First-principles data

DFT-r2SCAN gives a Ta5N6(10-1) slab in C2/m a specific surface energy of 1.50 J/m2.
DFT-r2SCAN predicts that a Zr19N20(10-14) slab in R3m has a specific surface energy of 1.88 J/m2.
r2SCAN+rVV10 gives AcO in P-3m1 an average volume per atom of 23.9 Å³/atom.
r2SCAN+U predicts that Ba2CdMnO4 in P3121 has a shear modulus G of 24 GPa and a Young's modulus E of 66 GPa.
DFT-r2SCAN predicts that ZrMnSi in Pnma has a K0 of 128 GPa.
DFT-r2SCAN predicts that a Eu4ZrN4(101) slab in C2/m has a workfunction of 2.29 eV.
r2SCAN+rVV10 (on a learned potential's structures, which DFT didn't relax again where its forces were small, with any size correction from that potential's own relaxations) predicts that CsSnI3 in P4/mbm has an activation energy for iodine migration by the vacancy mechanism along the most favourable path of 0.31 eV.
Slack's formula on r2SCAN's elastic constants gives Hf2N2Po in P42/nmc a lattice thermal conductivity at 300 K from the Slack model of 2.7 W m⁻¹ K⁻¹.
r2SCAN+U gives Co8(TeO4)(SO4)7 in Cmm2 a maximum local magnetic moment of 2.63 μB, a saturation magnetic polarisation Js of 0.00 T and an energy of the lowest non-ferromagnetic order relative to the ferromagnetic state of -7 meV per magnetic atom.
DFT-r2SCAN gives CaGe2O5 in P-1 an average volume per atom of 11.4 Å³/atom. Measurements on CaGe2O5 (P-1) find a volume of 11.35 Å³/atom (diffraction).
r2SCAN+D4 gives Te2SO7 in Pmn21 an average volume per atom of 13.9 Å³/atom. Measurements on it find a volume of 14.33 Å³/atom (diffraction).
DFT-r2SCAN gives a TiPt2Cd(001) slab in P4/mmm a workfunction of 4.13 eV.
r2SCAN+rVV10 gives the (010) surface of GeSe in Cc a specific surface energy of 0.42 J/m2.
r2SCAN+rVV10 gives Nb11Co10Au4Hg4Sn11 in Amm2 a formation energy of -0.20 eV/atom.
G0W0 from r2SCAN (with r2SCAN's spin-orbit coupling added) gives TaSb3O8 in Pc a computed G0W0+SOC direct band gap of 4.34 eV and a computed ΔEg (direct minus fundamental, SOC-corrected G0W0) of 0.27 eV.
DFT-HSE06 predicts that Cs3AsO3 in P213 has a computed smallest direct gap of 4.52 eV.